DFT results

Compound	Symmetry	Case	Method	Remark	Result	measured
ordered Zr0.5Ti0.5Ga0.25Al0.75	P2/m	-	PBEsol	doubtful: it includes the strain energy of another functional's geometry	mixing enthalpy with respect to Pmmm Ti4GaAl3 and Pmmm Zr4GaAl3 35.90 meV atom⁻¹	-
WMoSi4	Cmmm	(100) surface, 6.8 Å film	PBE	-	average nearest-neighbour interatomic distance 2.557 Å; slab thickness between the outermost nuclei 4.597 Å; closest atom–atom distance 2.525 Å	-
Si3H	-	neutral v_{H} in a sheet, 32-atom cell, H-rich growth conditions	PBEsol	doubtful	E_form 1.2 eV	-
Sn4TeSSe6	Cm	-	r2SCAN+D3(BJ)	doubtful: the gap is so narrow that the bands may be crossed or inverted	theoretical band gap 0.1 eV	-
alpha-Mg3Bi2(11-20) slab	-	4.7 Å slab	PBE	-	ionization potential 4.3 eV	-
B2 CoAl	-	-	PBE	doubtful	density of states N(E) averaged over approximately EF ± 0.4 eV 0.448 states/eV per atom	-
Nb4As3P	Cm	(010) surface, 8.5 Å film	r2SCAN	-	γ_surf 2.5 J m-2	-
LaPt5	P6/mmm	Cu substituting for Pt (6-fold site), 10% Cu	PBE	-	cell length a 5.437 Å; lattice parameter c 4.387 Å; ⟨d⟩ from the doped site to its 6 NNs 2.658 Å; change in cell volume per atom -1.435 %	-
CoNiSi4(11-20) slab	R-3m	7.6 Å slab	SevenNet-0 (machine-learned potential)	-	γ_surf 1.0 J m-2	-
B1 ZrN	-	-	r2SCAN	-	volume 12 A^3/atom	volume 11.99 Å³/atom (diffraction)
rocksalt PbSe(110) slab	-	13.2 Å slab	r2SCAN	-	γ_surf 0.3 J m-2	-
BiSbSe3	R3m	atomically thin sheet, layer count 2	SevenNet-l3i5+D3(BJ) (machine-learned potential)	-	energy of cleavage 0.4 J m-2	-
YNb6Sn6	P6/mmm	-	PBE	-	cell length a 5.795 Å; lattice parameter c 9.614 Å	a = 5.75, c = 9.5 Å (293 K, diffraction)
LiNbS3(11-20) slab	R-3	6.1 Å slab	HSE06@PBE	-	theoretical direct band gap 2.149 eV	-
Ge2BiSbTe5	Cm	neutral Sb-on-Bi antisite, 36-atom cell, from the pure elements	r2SCAN+rVV10	doubtful: it includes the strain energy of another functional's geometry	E_form 0.2 eV	-
RuIr	R-3m	Co_{Ir}, 1 out of 16	PBE	-	cell length a 2.702 Å; lattice parameter c 13.32 Å; ⟨d⟩ from the doped site to its 12 NNs 2.684 Å; change in cell volume per atom -0.789 %	-